Computed values

crystal; symmetry; system; functional; remark; result; expt.
BaFO2; #160; point defect P(O) (4-fold site), 1 out of 16; HSE; doubtful: the cells may differ in a second way, such as a distortion that only some of them made, so their differences needn't come from the stated change; DOS near EF (about ±0.4 eV) 0.424 states/eV per atom; -
AgBiLa2; #123; point defect La(i)^×, supercell of 32 atoms; HSEsol; -; DOS near EF (about ±0.4 eV) 0.722 states/eV per atom; -
YPtPdIn; P63mc; neutral Pt vacancy, 32-atom cell, from the pure elements; vdW-DF3-opt1; doubtful: it includes the strain energy of another functional's geometry; E_form 2.07 eV; -
Ni3In; Pm-3m; -; HISS; -; computed Eg 0.00 eV; Ni3In (P63/mmc): band gap 0 eV (a metal, no gap)
Al3As2Sb; #186; -; HSEsol; -; "computed widest gap in the density of states around EF 1.371 eV; computed electronic gap between occupied and empty levels 1.371 eV"; -
ISbZn; #11; -; PBEsol+D3; -; computed Eg 0.49 eV; -
InSn4Sr; #71; -; GGA-PBEsol; -; lowest Γ-point phonon frequency excluding acoustic modes (imaginary reported as negative) 47.69 1/cm; -
CuLa2Sn6; #38; (010) face, 6.7 Å thick; GGA-PBEsol; doubtful; DOS near EF (about ±0.2 eV) 0.583 states/eV per atom; -
BaCu2Sb2; #129; -; HISS; -; DOS near EF (about ±0.2 eV) 0.277 states/eV per atom; -
Ge3O4; -; (010)-oriented film, thickness t ≈ 12 Å; r²SCAN; -; conduction band minimum below the vacuum level 4.02 eV; -
Br2LiRb; #129; (001) face, 9.6 Å thick; HSE; -; computed minimum direct band gap 5.411 eV; -
LiNbO3-type zinc metagermanate; #161; point defect Sn(Ge), 1 out of 8; HSE; doubtful: it includes the strain energy of another functional's geometry; ΔE_sub 0.24 eV; -
NiSi2TiV2; #166; -; GGA-PBEsol; without LO-TO splitting; ω_max(Γ) 388 1/cm; -
hafnium(IV) nitride; #166; (11-20) face, 8.5 Å thick; HSE03; -; computed Eg 1.50 eV; bulk Hf3N4 (I-43d): band gap 2.05 eV (soft X-ray absorption and emission spectroscopy)
MoSTe; #156; point defect P(S) (site 1 of 3), 1 out of 12; PBEsol+DMFT; -; "maximum PM-phase persistent d-shell moment 0.033 Bohr magnetons; instantaneous d-shell moment (maximum over sites) 1.772 Bohr magnetons"; -
Cd2HgSe2Te; #44; point defect S(Te), 1 out of 5; HSE; doubtful: it includes the strain energy of another functional's geometry; ΔE_sub -0.18 eV; -
wurtzite aluminum nitride; -; point defect Li(Al), 1 out of 36; r2SCAN+D3(BJ); -; "total spin moment per cell 2 Bohr magnetons; largest local magnetic moment (spin contribution) 0.454 Bohr magnetons"; -
Mn2FePdNi2; P4mm; (110) surface, 7.7 Å film; r2SCAN+rVV10; doubtful: it includes the strain energy of another functional's geometry; surface energy γ 2.17 J/m2; -
Ag6Al; #148; (11-20) face, 11.3 Å thick; r2SCAN+SOC; -; DOS near EF (about ±0.2 eV) 0.303 states/eV per atom; -
Na5CuO2Te; P4/mmm; I substituting for Te, 1 in 4; MACE-MPA-0 (machine-learned potential); -; ΔE_sub -0.09 eV; -
Ga8S5Se3; #1; point defect V(S)^× (site 2 of 5), supercell of 32 atoms; r2SCANh; -; "computed widest gap in the density of states around EF 1.046 eV; computed electronic gap between occupied and empty levels 1.046 eV"; -
Sn5STe4; C2/m; neutral O interstitial, 30-atom cell, from the pure elements; SCAN+rVV10; doubtful: it includes the strain energy of another functional's geometry; E_form -1.43 eV; -
In5S7; #12; -; PET-MAD-S 1.6 (machine-learned potential); -; lowest Γ-point phonon frequency excluding acoustic modes (imaginary reported as negative) 23.65 1/cm; -
CSc2Sn2Y2; #139; (100) face, 11.2 Å thick; mTASK; -; vacuum work function 2.75 eV; -